* Co3Pt2 [#166]: HISS theoretical Eg 0.00 eV
* Pb3SrO4 [#107]: rVV10 volume per atom 19.9 Å³ per atom
* Mn2SrSb2 [#164], biaxially strained by -1% in the (0001) plane: GGA-PBEsol (remark: not the ground state) (0001) out-of-plane strain 0.777 %
* PbNiFe2 [#216]: optB88-vdW enthalpy of formation 0.33 eV atom⁻¹
* SnCdCu2Te4 [#121], under uniaxial strain of -1.6% in the [001] direction: GGA-PBEsol total energy per atom referenced to zero strain 0.814 meV per atom, σ (uniaxial, tension positive) -0.538 GPa
* CaZnSi2N4 [I-4]: GGA-PBEsol elastic stiffness c33 150.5 GPa, elastic stiffness c44 125.8 GPa, Poisson's ratio (Voigt–Reuss–Hill average) 0.300, aggregate compressional wave velocity VP 8.022 km/s, isotropic aggregate VS 4.284 km/s, θD from elastic constants 637.3 K
* CuPt3 [#139]: GGA-PBEsol (remark: doubtful) Fermi velocity averaged over the Fermi surface 2.635 10⁵ m/s
* SrAgZn [P4/nmm]: r2SCAN+rVV10 enthalpy of formation -0.20 eV atom⁻¹
* K3CuC4N4 [R3c]: r2SCAN+D3(BJ)-ATM (remark: without LO-TO splitting) highest Γ-point phonon frequency 2148 cm-1 [measured: highest zone-centre phonon 2094 cm⁻¹ (polarized infrared spectroscopy)]
* AlIn3As2P2 [#25]: HISS highest zone-center phonon frequency of the computed cell 409.7 cm-1, mixing energy relative to In3AlP4 and In3AlAs4 in the Pmm2 structure 5.402 meV per atom
* Sn4TiS4Se6 [P3m1], +1.5% biaxial strain in the (0001) plane: rVV10 volume per atom 25.3 Å³ per atom
* Ba2SbH [#129]: DFT-LDA theoretical Eg 0.45 eV
* Mn2SnS6 [#164], at the lattice parameters of TiMn2S6: HSE largest local spin magnetic moment μ_spin 3.413 Bohr magnetons
* aluminum phosphide (AlP) [#136]: sX-LDA (remark: without LO-TO splitting) highest Γ-point phonon frequency 480 cm-1
* CdAuCuGeTe4 [#82]: SCAN+rVV10 volume per atom 29.0 Å³ per atom
* tantalum digermanide (TaGe2) [#70]: HSEsol density of electronic states g(E) within roughly 0.2 eV on either side of the Fermi level 0.239 states/eV per atom